Simulation summary

formula & space group & method & result & measured \\
\hline
Cu$_8$Mg$_4$Ge$_4$PTe$_{15}$(51$\bar{1}$) surface & Cm & r²SCAN & surface energy 0.40 J/m² & - \\
chalcopyrite LiGaTe$_2$ & - & an optimally tuned hybrid with spin-orbit coupling & computed band gap 2.71 eV & band gap 2.31 eV (chalcopyrite) \\
La4Ir2I & R-3m & r²SCAN+D4 & volume 33.0 Å³ per atom & - \\
Pd2SnSb & P-6m2 & r²SCAN+rVV10 & energy of formation -0.49 eV per atom & - \\
CdHfN2 & P3m1 & r²SCAN & volume 13.6 Å³ per atom & - \\
Co$_2$NbGa & P4/mmm & r²SCAN+rVV10 & net moment 0.51 μB per atom & Co2NbGa (Fm-3m): saturation moment per atom 0.4525 μB (5 K, SQUID magnetometry) \\
MnIrO$_4$ & Cmmm & HSE06 & computed band gap 0.00 eV & - \\
Ag$_{32}$Sn$_7$IrSe$_{32}$ & Cm & r²SCAN+rVV10 & bulk modulus 43 GPa & - \\